Co3C (Pnma): calculated and measured properties

Density: calculated: r²SCAN 8.69 g/cm³; GGA-PBEsol 8.958 g/cm³ | measured: 8.07 g/cm³ (X-ray density); 8.098 g/cm³ (X-ray); 8.4 g/cm³
Formation energy: calculated: r²SCAN 0.234 eV/atom; PET-OMat-S (machine-learned potential) 0.103 eV/atom; GGA-PBEsol 0.043 eV/atom | measured: 3.95 kcal/mol, or 0.0428 eV/atom (formation enthalpy, 298 K)
Bulk modulus: calculated: r²SCAN 250 GPa | measured: 237 GPa (synchrotron XRD in a diamond anvil cell)